Calculated properties

## stishovite (silicon dioxide), (001) surface plane, 5.4-Å-thick slab
GGA-PBE results
conduction band minimum below the vacuum level: 3.7 eV
experimental value: SiO2 (phase not stated): electron affinity = 0.9 eV

## α-quartz GeO2 (P3221)
rigid-ion Morse (force field) results
mean atomic volume: 17 Å³ per atom
experimental value: volume = 13.53 Å³/atom (diffraction)

## monoclinic Hf3S4Se2 (Cm), nanosheet, 1 layer thick
PBE+D3(BJ) results
conduction band minimum below the vacuum level: 5.0 eV

## trigonal ordered PtSSe0.5Te0.5 (P3m1), P(Se) defect, 1 in every 4 substituted
rev-vdW-DF2 results
DOS near E_F (about ±0.4 eV): 0.244 states/eV per atom

## orthorhombic NbTiO4 (Imm2), (100) surface plane, 3.9-Å-thick slab
r²SCAN results
work function: 3.5 eV

## tetragonal ordered Ta0.75Nb0.25C (P4/mmm)
PET-MAD-S 1.6 (machine-learned potential) results
incompressibility: 246 GPa

## HfTi3Si4 (Pm), neutral Si vacancy (site 1 of 4), 32-atom cell
GGA-PBE results
DOS near E_F (about ±0.4 eV): 0.514 states/eV per atom

## ZrHf2C2N (C2)
r²SCAN results
mean atomic volume: 12 Å³ per atom